Simulation summary

| formula | symmetry | system | measured | method | remark | result |
|---|---|---|---|---|---|---|
| InGa4P2As3 | I-4m2 | - | - | HISS | - | calculated band gap 1.82 eV |
| Hf₂ZrNi | Pnma, no. 62 | - | - | PBEsol | - | energy of formation -0.23 eV per atom |
| ZrTiAs₂Te₂ | Imm2, no. 44 | - | - | HSE06 | - | density of states within about 0.4 eV of the Fermi level 0.149 states/eV per atom |
| SrCdAsI | R-3m, no. 166 | sheet, 2-layer | - | HSE12 | - | mean electron mass 0.11 electron masses |
| Y₂PdGa | P4/mmm, no. 123 | - | - | r2SCAN | - | density of states within about 0.2 eV of the Fermi level 0.541 states/eV per atom; mean Fermi velocity 4.472 10⁵ m/s |
| Bi₃InSe₆ | Cm, no. 8 | germanium on the bismuth site (GeBi) (site 1 of 3), 1 in every 9 substituted | Bi1.5In0.5Se3 (alloy, R-3m): band gap 0.6 eV (film, optical) | HSE06+D3(BJ) | doubtful | calculated widest gap near the Fermi level 0.486 eV; net spin moment of the cell 0.500 μB; largest spin moment on one atom 0.097 μB |
| Zr₃NbCo₈ | Cm, no. 8 | - | - | r2SCAN | - | lattice constant a 8.326 Å; lattice constant b 4.807 Å; lattice constant c 8.333 Å |
| Ta₃W₅ | R32, no. 155 | - | - | HSE06 | - | calculated band gap 0.00 eV |
| Cd₅ZnSe₆ | P3m1, no. 156 | neutral vacant selenium site (VSe) (site 6 of 6), simulation box of 36 atoms | - | r2SCAN | - | mean outward shift of the defect site's first shell of neighbours 0.053 Å; largest shift of a host atom 0.894 Å |
| Ni₃Cu₃Al₂ | P3m1, no. 156 | palladium on the nickel site (PdNi) (next to 12 Ni), 16.7% Pd-doped | - | WC | - | density of states within about 0.4 eV of the Fermi level 0.797 states/eV per atom; spin polarisation near the Fermi level -26.08 %; net spin moment of the cell 1.827 μB; largest spin moment on one atom 0.612 μB |
| Ag8Al | I4/mmm | (001) surface, 6.1 Å film | - | r2SCAN | - | surface energy 1.03 J/m² |
| FePd₂Cu | P4/mmm, no. 123 | neutral interstitial oxygen (Oᵢ), simulation box of 32 atoms | - | PBEsol+U | - | density of states within about 0.4 eV of the Fermi level 0.516 states/eV per atom; spin polarisation near the Fermi level -49.11 %; net spin moment of the cell 32.44 μB; largest spin moment on one atom 3.631 μB |